Calculations on orthorhombic silver magnesium gallium sulfide (AgMg2GaS4) (space group Pmn2_1) with DD-r2SCANH with spin-orbit coupling yield a calculated E_gap of 4.2 eV.
With r²SCAN, we obtain for tetragonal Mo-Al compound Mo4Al (space group I4/m) a mass density of 8.85 g cm⁻³, a signed distance to the hull of all other phases (positive above) of 83 meV per atom, an atomization energy per atom of 5.34 eV atom⁻¹ and a total density of states (TDOS) at E_F of 0.54 per eV per atom.
With r2SCAN+rVV10, we obtain for the triclinic Cu2HgSnTe2S2(010) surface (space group P1) a surface formation energy of 0.4 J/m².
Calculations on trigonal Lu2O2S (space group P-3m1) with r2SCAN+rVV10 yield a net spin moment of 0.0 μ_B/atom.
Calculations on Zr on Bi's site in Bi4Te3Se3 (space group R3m) with a hydrogen-like model (on r2SCAN+rVV10's band mass) (remark: a hydrogen-like estimate) yield a HSE06 donor charge transition level below the conduction band minimum of 0.00 eV and a HSE06 energy separation between the deepest defect level and the nearest band edge of 0.00 eV.
With r²SCAN, we obtain for Ni5SiS2 (space group I4/mmm) a rigidity modulus of 37 GPa and an E of 88 GPa.
With r²SCAN, we obtain for TaNbAl6 (space group P4/mmm) a signed spin polarisation of the current (majority +, minority −) of 0.00 %, a minimum plasma frequency over all directions of 1.64 eV, a plasma frequency maximized over polarization directions of 1.83 eV, a ρ_0λ of 69.1 10⁻¹⁶ Ω m², a ρλ along the best axis of 57.1 10⁻¹⁶ Ω m² and a resistivity scaling figure of merit ρ_0 × λ (worst axis) of 77.2 10⁻¹⁶ Ω m².
With the study of a defect (r2SCAN, against HSE06's band edges), we obtain for interstitial Mn in cubic Zr3N4 a ΔH_f of the defect at E_F = E_VBM + E_g/2 in its most favorable growth limit of 6.69 eV.
With r²SCAN, we obtain for cubic gadolinium rhodium telluride (GdRhTe) (space group F-43m) a largest atom-resolved magnetic moment of 7.05 μ_B, a saturation magnetization of 1.16 T and an energy advantage of parallel spin alignment over the best alternative arrangement of 3 meV per magnetic atom.
With PBEsol, we obtain for pyrochlore Bi2Ru2O7 a bulk modulus of 193 GPa.
Calculations on the trigonal Ge2Te3(0001) surface (space group P-3) with r²SCAN yield an ionization potential of 5.4 eV.
Calculations on the (010) surface plane of orthorhombic sodium manganese arsenide (Na2MnAs2) (space group Ibam) with PET-MAD yield a ΔE_ads of undissociated N2 (relaxed and computed with an ML potential) of -0.06 eV.
Calculations on tetragonal lead zirconium oxide (PbZrO3) (space group I4/m) with HSE06 yield an average volume per atom of 18 Å3/atom. Experiment gives PbZrO3 (Pbam) a volume of 14.27 Å³/atom (100 K, diffraction).
Calculations on Na2Ag2Zn15 (space group R-3m) with r²SCAN yield a calculated E_gap of 0.0 eV.
With r²SCAN, we obtain for rhombohedral zinc zirconium fluoride (ZnZrF6) (space group R-3) a calculated E_gap of 6.7 eV.
With r2SCAN+rVV10, we obtain for monoclinic lithium lead iodide (LiPbI3) (space group P2_1/m) a net spin moment of 0.0 μ_B/atom.
Calculations on shcherbinaite (V2O5) with r2SCAN+U yield a mass density of 3.38 g cm⁻³. Measurements on it find a density of 3.36 g/cm³ (shcherbinaite, synthetic).
With r2SCAN+U+rVV10, we obtain for rhombohedral chromium tantalum oxide (Cr2Ta2O11) (space group R-3m) a mass density of 5.08 g cm⁻³ and a signed distance to the hull of all other phases (positive above) of 29 meV per atom.
Calculations on a neutral N-site vacancy in tetragonal zirconium niobium nitride (Zr4NbN4) (space group I4/m) with r²SCAN yield a net moment change per monovacancy (ΔM_vac) of 0.00 μ_B.
With r²SCAN, we obtain for the (103) surface plane of tetragonal tantalum tungsten silicide (TaWSi4) (space group P4/mmm) a workfunction of 4.4 eV.
Calculations on LaPt3Se4 (space group Pm-3n) with r²SCAN yield a ΔH_f of -0.9 eV atom⁻¹.
With RPBE, we obtain for the (010) surface of TiGaSi (space group Cmcm) an adsorption energy of intact N2 (RPBE) of -0.51 eV.
With r2SCAN+rVV10, we obtain for hexagonal terbium zinc germanide (TbZnGe) (space group P6_3/mmc) a bulk modulus of 89 GPa.
With r2SCAN+U ΔSCF, scaled to measurement, we obtain for rhombohedral rubidium lutetium oxide (RbLuO2) (space group R-3m) an estimated position of the lowest-energy 4f–5d absorption of trivalent cerium of 2.12 eV.